indium disilicate (C2/m) | r²SCAN | calculated E_g (direct): 3.626 eV
ordered Ga0.8Al0.2As0.2P0.8 (Imm2) | HSE | calculated E_g (direct): 2.168 eV
ordered ZnSe0.125S0.375Te0.5 (C2) | r2SCAN-L | calculated E_g (direct): 1.698 eV
Cs2GeCl5Br (I4mm) | HSE | calculated E_g (direct): 3.277 eV
ordered Ge0.125Si0.875 (Cm), +0.8% biaxial strain in the (010) plane | HSE06@PBE | calculated E_g (direct): 1.446 eV
InGaWO6 (P-31c), -1.5% uniaxial strain along [0001] | SCAN+rVV10 | calculated E_g (direct): 3.192 eV
CdZn5S6 (R3) | r²SCAN | calculated E_g (direct): 2.489 eV
CsTaH6 (R-3) | r²SCAN | calculated E_g (direct): 1.980 eV
K2PdH3Cl (Amm2) | HSE | calculated E_g (direct): 3.602 eV | median optical transition energy E_med: 8.773 eV
carbon diselenide (Cmce) | r²SCAN | calculated E_g (direct): 2.273 eV
Se2Br (C2/m), on the lattice of Se2Cl | B1WC | calculated E_g (direct): 1.633 eV
copper zinc tin sulfide (I-4), +1.6% biaxial strain in the (110) plane | HSE | calculated E_g (direct): 1.434 eV
MgZn5Se2Te4 (P3m1), +0.75% uniaxial strain along [1-100] | M06-SX | calculated E_g (direct): 1.733 eV
C18H12N4 (P-1), at 2 GPa | DD-r2SCANH | calculated E_g (direct): 2.616 eV
InGa2Al3As6 (P3m1), +1.6% uniaxial strain along [11-20] | DD-r2SCANH | calculated E_g (direct): 1.273 eV
ZnSn2O5 (C2/c) | GAM | calculated E_g (direct): 1.344 eV
chalcopyrite CuGaTe2 (I-42d) | evGW0@r2SCAN | calculated E_g (direct): 1.231 eV [expt.: band gap 1.2 eV (chalcopyrite, 300 K)]
La4Ti3O12 (R-3), +3.6% shear strain between [11-20] and [1-100] | HSE | calculated E_g (direct): 4.439 eV [expt.: La4Ti3O12 (R-3): optical gap 3.9 eV (at an unstated temperature, from a diffuse-reflectance Tauc plot, on a powder)]
C15H10O2 (P-1) | GW (G0W0 from PBEsol) | calculated E_g (direct): 3.610 eV
C8H18As2O4 (C2/m) | HSE06+D3 | calculated E_g (direct): 5.659 eV
CsAgGeF6 (P312) | r²SCAN | calculated E_g (direct): 3.460 eV
naphthalene (C10H8) | DD-r2SCANH | calculated E_g (direct): 5.293 eV [expt.: band gap 5.5 eV (upper end of the quoted range of measured gaps)]
sodium niobium oxide (P4mm) | HSE | calculated E_g (direct): 4.080 eV [expt.: NaNbO3 (Pbcm): smallest direct gap 4.45 eV (295 K, spectroscopic ellipsometry)]
C4H11NO2 (P21/c) | HSE06+D3(BJ) | calculated E_g (direct): 6.848 eV | orientationally averaged effective hole mass (harmonic average): 1.677 m₀